Simulation summary

Calculations on BaMnO3 (P63mc) (on the r2SCAN+U structure) with hybrid DFT (HSE06) yield a calculated min. direct gap of 3.88 eV. With r2SCAN-L, we obtain for tetragonal cesium palladium selenide (Cs2PdSe8) (I4_1/acd) a calculated min. direct gap of 1.29 eV. Calculations on orthorhombic barium manganese fluoride (BaMnF4) (Cmc2_1) with r2SCAN0 yield a calculated min. direct gap of 6.46 eV. Calculations on A-type La2O3 with r2SCAN+D4 yield a calculated min. direct gap of 4.34 eV. In experiments on La2O3 (C-form, Ia-3), the optical gap is 5.6 eV (film, onset of strong absorption, UV absorption edge). Calculations on demicheleite-(Cl) (BiClS) with AM05 (remark: it relaxed far from the starting structure) yield a calculated min. direct gap of 1.80 eV. When BiClS (Pnma) is measured, the band gap is 1.9 eV (powder). Calculations on pyrochlore La2Hf2O7 (Fd-3m) with r2SCAN+rVV10 yield a calculated min. direct gap of 4.84 eV. Calculations on monoclinic Ag7P3PbS12 (P2_1/c) with hybrid DFT (HSE06) (remark: it relaxed far from the starting structure) yield a calculated min. direct gap of 2.83 eV. Calculations on orthorhombic cesium terbium cadmium selenide (CsTbCdSe3) (Cmcm) (based on the r²SCAN-rVV10 crystal structure) with TASK (remark: 4f levels left out) yield a calculated min. direct gap of 3.65 eV. In experiments on it, the band gap is 2.6 eV (single crystal, (001) face). With evGW0, we obtain for hexagonal O6RbScSe2 (P6_3mc) (at the r²SCAN equilibrium geometry) a calculated min. direct gap of 7.85 eV. In the lab, it shows an optical gap of 4.9 eV (298 K, UV-vis diffuse reflectance). With QSGW with the vertex, we obtain for cubic spinel CdIn2O4 (at the r²SCAN equilibrium geometry) a calculated min. direct gap of 3.84 eV. With DFT (LDA), we obtain for CdI2-type I2Mn a calculated min. direct gap of 1.05 eV. In experiments on I2Mn (P-3m1), the band gap is 4.4 eV (film, 1 layer, scanning tunnelling microscopy and spectroscopy). With r2SCAN0, we obtain for monoclinic Li2MoO6Te (P2_1/c) a calculated min. direct gap of 5.45 eV.